FeIr2Co (space group Pmmn) by r2SCAN -> net magnetic moment 1.03 μB per atom
Heusler TiRu2Si by TM -> density of states within about 0.2 eV of the Fermi level 0.021 states/eV per atom
TiFeGa (space group I4mm) by PET-OMat-S (machine-learned potential) -> formation energy -0.33 eV per atom
molybdenum disulfide (space group R-3m) by LDA -> density of states within about 0.2 eV of the Fermi level 0.481 states/eV per atom, mean Fermi velocity 3.301 10⁵ m/s
Rh4BiP3S4 (space group R3) by HSE06 -> calculated band gap 1.67 eV
Cu6InO8 (space group Fm-3m) by LDA -> density of states within about 0.4 eV of the Fermi level 0.455 states/eV per atom
ZrNiSi (space group P-62m) by PET-OMat-S (machine-learned potential) (remark: without LO-TO splitting) -> highest zone-center phonon frequency 410 cm⁻¹
antifluorite magnesium germanide (space group Fm-3m), -1% biaxial strain in the (111) plane by HSE06 -> volume 21.4 Å³ per atom
AgAlSe2O8 (space group C2/m), at 6 GPa by TPSS -> calculated smallest direct gap 1.970 eV
hexagonal cadmium sulfide, +1% biaxial strain in the (10-10) plane by PBEsol (remark: doubtful) -> static dielectric constant 9.8 [expt.: unstrained CdS (P63mc): static permittivity 9.02 (single crystal, 300 K, component for shear acoustic mode)]
CBr3F3Ge (space group C2/m), at 3 GPa by ωB97X -> calculated smallest direct gap 9.578 eV
La4In5Te13 (space group Pbam) by r2SCAN -> elastic Debye temperature 183.3 K
LiMgPtAs (space group F-43m) by r2SCAN -> Poisson's ratio (Hill average) 0.381
GaSb (space group Pa-3), +1.6% biaxial strain in the (111) plane, other dimensions held by r2SCAN -> calculated band gap 0.00 eV [expt.: unstrained GaSb (phase not stated): band gap 0.7 eV (direct, Γ15v-Γ1c transition)]
Ti4NbN4 (space group I4/m) by rev-vdW-DF2 -> density of states within about 0.2 eV of the Fermi level 0.498 states/eV per atom
CsAuF6 (space group R-3) by HSE06 (remark: doubtful) -> mean electron effective mass 3.37 electron masses
Ag2NiSnS4 (space group I-4) by PET-OMat-S (machine-learned potential) -> bulk modulus 56 GPa
Cu3In2Bi (space group Amm2), at 10 GPa by LAK -> density of states within about 0.2 eV of the Fermi level 0.302 states/eV per atom
OsIn3 (space group P42/mnm) by HSE06 -> calculated band gap 0.82 eV
SnGeSi4N8 (space group I-4) by PBEsol -> shear modulus (Hill average) 108.1 GPa, Young's modulus (Hill average) 279.0 GPa, elastic constant C11 324.8 GPa, elastic constant C12 178.5 GPa, elastic constant C13 181.5 GPa
Pb5SnS3Te3 (space group P3m1) by SevenNet-l3i5 (machine-learned potential) -> volume 30.6 Å³ per atom
Mg5B3O9F (space group Cm) by PBEsol -> mean electron effective mass 0.46 electron masses
C8H6Te2 (space group P21/c), at 0.5 GPa by r2SCAN (remark: doubtful) -> hole mass (harmonic mean over directions) 1.260 m_e
PtCo3Al4 (space group Im-3m) by PBEsol+SOC -> net magnetic moment 0.16 μB per atom
CaNiAl4Ge2 (space group R-3m) by PBEsol -> volume 18.6 Å³ per atom
Pd3PtCu4 (space group P4/mmm), P4/mmm order with 33% unlike pairs by MACE-MPA-0 (machine-learned potential) -> energy relative to the Im-3m order 4.505 meV/atom
dicalcium silicate (space group I4/mmm), at 16 GPa by PET-MAD-S 1.6 (machine-learned potential) -> bulk modulus 239 GPa [expt.: Ca2SiO4 (P21/c) at ambient pressure: bulk modulus 103 GPa (powder)]
orthorhombic zinc germanium nitride, +1.5% uniaxial strain along [100] by mBJ -> hole mass (harmonic mean over directions) 0.637 m_e
LiCaCl3 (space group Cmc2_1), +3.38% shear strain between [001] and [010] by r2SCAN+D3(BJ) -> energy relative to the unstrained cell 1.255 meV/atom, shear stress 0.526 GPa
Pt2Cu3Au3 (space group P2/m) by r2SCAN -> calculated band gap 0.00 eV
Ni3B2 (space group Immm), -2% uniaxial strain along [001] by r2SCAN -> density of states within about 0.2 eV of the Fermi level 0.392 states/eV per atom, energy relative to the unstrained cell 2.367 meV/atom, uniaxial stress, positive in tension -4.257 GPa
Mg2Zn3STe4 (space group R3m) by r2SCAN -> volume 28.6 Å³ per atom